Simulation summary

tetragonal Se2 Si1 in I-42d, no. 122 by DFT (PBE) → volume 27.4 Å³ per atom [experimental value: Se2 Si1 (Ibam): volume = 28.28 Å³/atom (diffraction)]
rhombohedral O6 Pb1 Sn1 Ti1 Zr1 in R3m, no. 160 by revPBE+U → volume 14.2 Å³ per atom
monoclinic Al3 Ga2 N6 Sc1 in Cm, no. 8 by DFT-LDA → volume 11.1 Å³ per atom
monoclinic Ag2 Ge1 Mg1 Te4 in C2, no. 5 by DFT (PBEsol) → volume 30.9 Å³ per atom
tetragonal Ge2 La1 Ni2 in I4/mmm, no. 139 by DFT-LDA → volume 16.4 Å³ per atom
wurtzite CdO in P63mc, no. 186 by AM05 → volume 16.4 Å³ per atom [experimental value: CdO (Fm-3m): volume = 12.95 Å³/atom (diffraction)]
monoclinic Ge1 Si1 Zr2 in P21/m, no. 11 by SevenNet-l3i5 (machine-learned potential) → volume 18.4 Å³ per atom
triclinic Ge1 Hf1 O8 Pb1 Si1 in P-1, no. 2 by r2SCAN meta-GGA → volume 10.8 Å³ per atom
tetragonal In1 Rb1 S2 in I-42d, no. 122 by DFT (PBEsol) → volume 29.6 Å³ per atom [experimental value: In1 Rb1 S2 (C2/c): volume = 29.33 Å³/atom (diffraction)]
orthorhombic Hf1 Ti3 in Pmmm, no. 47 by DFT (PBE) → volume 18.6 Å³ per atom
monoclinic Cd1 I4 Mg1 in C2/m, no. 12 by PET-OMat-S+D3(BJ) (machine-learned potential) → volume 34.7 Å³ per atom
SrTe2O6 in Cmcm by DFT (PBEsol) → volume 14.1 Å³ per atom
Na6AuAgO4 in Cmmm by DFT (PBE) → volume 18.6 Å³ per atom
monoclinic Cd2 Mg1 O4 Zn1 in Pm, no. 6 by r2SCAN meta-GGA → volume 14.0 Å³ per atom
monoclinic Hg2 S1 Te2 Zn1 in Cm, no. 8 by PBEsol+D3 → volume 27.6 Å³ per atom
Si in C2/m by PET-OMAD-S (machine-learned potential) → volume 20.8 Å³ per atom [experimental value: Si (Fd-3m): volume = 20.02 Å³/atom (298 K, diffraction)]
monoclinic B2 N1 P1 in Cm, no. 8 by r2SCAN+D3(BJ) → volume 9.6 Å³ per atom
triclinic As1 Bi1 In4 P2 in P1, no. 1 by GFN1-xTB (tight binding) → volume 30.3 Å³ per atom
cubic Cs2 F6 Ge1 in Fm-3m, no. 225 by PET-MAD-S 1.6 (machine-learned potential) → volume 20.1 Å³ per atom [experimental value: volume = 20.18 Å³/atom (diffraction)]
hexagonal S1 Se1 Sn1 in P63mc, no. 186 by PET-OMat-S+D3(BJ) (machine-learned potential) → volume 24.2 Å³ per atom
orthorhombic Ga2 In1 N7 Sc2 Y2 in Imm2, no. 44 by DFT (PBEsol) → volume 11.8 Å³ per atom
trigonal C2 Si1 Zr1 in P3m1, no. 156 by DFT (PBEsol) → volume 13.1 Å³ per atom
tetragonal Co2 Ni1 Si6 in I4/mmm, no. 139 by DFT (PBEsol) → volume 12.6 Å³ per atom
KCNS in Pbcm by DFT (PBEsol) → volume 20.5 Å³ per atom [experimental value: volume = 20.93 Å³/atom (diffraction)]